compound; space group; system; theory; remark; result; experiment
CsGdZnTe3; Cmcm; -; AM05; -; computed smallest direct band-gap energy E_g,dir 0.93 eV; optical gap = 2.13 eV (at an unstated temperature, by optical absorption, on a single crystal)
chalcopyrite silver aluminium sulfide; I4̄2d, No. 122; -; HSEsol; -; volume per atom 20.7 Å^3/atom; volume = 20.80 Å³/atom (diffraction)
YFe3; R-3m; -; RPBE; -; ΔE_f -0.06 eV per atom; -
hcp Tb; P63/mmc; -; PET-OMat, Reuss's bound at 300 K, on a structure that the potential relaxed and DFT didn't; -; K_0 33 GPa; bulk modulus = 39.9 GPa (298 K, isothermal)
Pd2Si; P-62m; -; PBE+D3; -; ΔE_f -0.75 eV per atom; formation enthalpy = -240 kJ/mol (298 K)
Cs2AgSbCl6 double perovskite; Fm-3m; -; vdW-DF3-opt2; -; lattice parameter a 10.624 Å; a = 10.713 Å (powder X-ray diffraction)
B2 RhGa; -; -; vdW-DF3-opt2; -; ΔE_f -0.64 eV per atom; formation enthalpy = -146.4 kJ/mol (powder, high-temperature direct synthesis calorimetry)
pyrite iron(II) disulfide; -; -; r2SCAN+D4; -; low-frequency dielectric constant 18.6; static permittivity = 24.11
AlAs (aluminum arsenide); -; on the r2SCAN structure; G0W0 from PBE; -; computed smallest direct band-gap energy E_g,dir 2.91 eV; smallest direct gap = 3.13 eV (Γ point)
pyrite-type manganese ditelluride; -; -; HSE06; in its own antiferromagnetic order; net magnetization 0.00 μB per atom; -
scheelite-type calcium molybdate; I4₁/a, No. 88; -; BLYP; -; "isotropic shear modulus 31.9 GPa; Young's modulus (isotropic average) 83.0 GPa; polycrystalline Poisson's ratio ν 0.299; elastic modulus C11 122 GPa; elastic modulus C12 45.3 GPa; elastic modulus C13 45.7 GPa"; shear modulus = 40 GPa (tetragonal, single crystal, 298 K, Hill average of single-crystal constants, adiabatic, ultrasonic pulse), Young's modulus = 103 GPa, Poisson's ratio = 0.286 (tetragonal, single crystal, 298 K, Hill average of single-crystal constants, adiabatic, ultrasonic pulse), C11 = 144 GPa (powellite, single crystal, 298 K), C12 = 66.4 GPa (tetragonal, single crystal, 298 K), C13 = 46.6 GPa (tetragonal, single crystal, 298 K)
K3SbS4; Cmc21; -; PBE; -; highest zone-center phonon frequency with LO-TO splitting 371 cm^-1; -
EuMnO3; Pnma; -; AM05; -; K_0 161 GPa; bulk modulus = 170 GPa (orthorhombic perovskite, 300 K, synchrotron powder XRD in diamond anvil cell)
Li₂SO₄·H₂O; P2₁, No. 4; -; HSE06; -; ΔE_f -1.71 eV per atom; formation enthalpy = -414.2 kcal/mol for Li2SO4(H2O) (298 K)
Cr5Ge3; I4/mcm; -; PET-OMATPES (a learned potential that was trained on r2SCAN), at its own relaxed structure and not DFT's; -; volume per atom 13.9 Å^3/atom; -
cubic rubidium tetrahydroborate; F4̄3m, No. 216; -; BLYP; -; K_0 10 GPa; RbBH4 (Fm-3m): bulk modulus = 14.5 GPa
LuNiC₂; Amm2, No. 38; -; vdW-DF3-opt2; -; "lattice parameter a 3.436 Å; b-axis lattice constant 4.470 Å; unit-cell parameter c 5.934 Å"; a = 3.45, b = 4.479, c = 5.986 Å (295 K, powder X-ray diffraction, on the paper's own axes)
ScAg₂; I4/mmm, No. 139; -; LDA; -; volume per atom 17.3 Å^3/atom; -
β-selenium tetrachloride; -; -; HSE06+D3; -; volume per atom 26.7 Å^3/atom; volume = 27.18 Å³/atom (diffraction)
kyawthuite (bismuth antimonate); -; -; HSE06; -; volume per atom 13.2 Å^3/atom; volume = 12.86 Å³/atom (293 K, diffraction)
K2B4O7; P-1; -; rVV10; -; ΔE_f -2.51 eV per atom; K2B4O7 (phase not stated): formation enthalpy = -796.9 kcal/mol, or -2.658 eV/atom (polycrystal, 298 K, solution calorimetry)
BiO(IO₃) (bismuth oxide iodate); Pca2₁, No. 29; -; RPBE; -; ΔE_f -0.56 eV per atom; -
tetragonal PTO; P4mm, No. 99; -; PBE; -; volume per atom 14.1 Å^3/atom; volume = 12.68 Å³/atom (298 K, diffraction)
CdCl₂ (cadmium(II) chloride); R3̄m, No. 166; -; LAK; -; volume per atom 25.9 Å^3/atom; volume = 24.94 Å³/atom (diffraction)